Calculated properties

compound & space group & system & theory & remark & result & measured \\
\hline
MoSeTe & Pm & - & LDA & doubtful: it includes the strain energy of another functional's geometry & formation energy -0.49 eV per atom & - \\
Bi3Sb3Se4Te5 & - & sheet & LDA & doubtful & electron affinity 4.68 eV & - \\
cubic MgAgSb & F-43m & point defect Si_Sb, substituted fraction x = 1/8 & LDA & doubtful & substitution energy 0.65 eV & - \\
hexagonal Ba4Ta2O9 & P63/m & point defect Ti_Ta, substituted fraction x = 1/4 & PBEsol & - & largest spin moment on one atom 0.170 μB & - \\
Ba2ReGeO6 & P-3m1 & - & rSCAN & - & net magnetic moment 0.30 μB per atom & - \\
rhombohedral Al2O3 & R3m & neutral point defect Al_i, supercell of 35 atoms, under aluminum-rich conditions & AM05 & doubtful: it includes the strain energy of another functional's geometry & formation energy 5.67 eV & - \\
orthorhombic Ta2O5 (010) & Cmmm & d_slab = 13.0 Å & PBE & - & surface energy 0.66 J/m² & - \\
trigonal Au2CuSn3 & P-3m1 & - & PET-OMAD-S (machine-learned potential) & - & formation energy -0.17 eV per atom & - \\
rhombohedral Pb3Cd2S3Te2 (11-20) & R3m & d_slab = 4.2 Å & PBEsol & - & mean distance to the nearest neighbour 2.659 Å; distance between the film's outermost nuclei 2.933 Å; shortest distance between two atoms 2.414 Å & - \\
trigonal Cd2HgZnS4 & P3m1 & - & PBEsol & - & shear modulus (Hill average) 18.85 GPa; Young's modulus (Hill average) 51.46 GPa; elastic constant C11 86.20 GPa; elastic constant C12 51.27 GPa & - \\
monoclinic SnSi9C2 & Cm & - & GFN1-xTB (tight binding) & - & density of states within about 0.4 eV of the Fermi level 0.144 states/eV per atom & - \\
Pb2SSe & P4/mmm & (110) surface, 6.0 Å film & PBE & - & electron affinity 2.83 eV & - \\
orthorhombic Ga2NP (100) & Pmn21 & d_slab = 3.5 Å & PBE+D4 & - & ionization potential 5.61 eV & - \\
VMoN2 & P-6m2 & - & PET-OMAD-S (machine-learned potential) & - & volume 9.1 Å³ per atom & - \\
orthorhombic Si2CN4 & Aea2 & - & non-SCC DFTB (tight binding) & - & volume 11.8 Å³ per atom & - \\
WZ InAs & - & - & PET-MAD-S 1.6 (machine-learned potential) & - & volume 28.4 Å³ per atom & InAs (F-43m): volume 27.79 Å³/atom (diffraction) \\